Crystal; Symmetry; Case; Method; Volume [Å³ per atom]; expt.
Zn₄SSe₂Te; I4̄2m; -; DFT (r2SCAN); 23.2; -
Ba₂SrHf₃O₉ (barium strontium hafnium oxide); P4/mmm; at a pressure of 1.5 GPa; DFT (r2SCAN); 14.1; -
CsAlSe2; Immm; at 8 GPa; MACE-MPA-0 (machine-learned potential); 26.5; -
L12 Pd3Sn; Pm-3m; -1% biaxial strain in the (001) plane; DFT-PBEsol; 15.6; unstrained Pd3Sn (Pm-3m): volume = 15.61 Å³/atom (diffraction)